Benchmark for C19Cr2Fe3O19Sb2 (P-1)

### Volume
| source | value | notes |
|---|---|---|
| r2SCAN+rVV10 | 15.23 Å³/atom | calculated |
| expt. | 16.67 Å³/atom | 293 K, diffraction |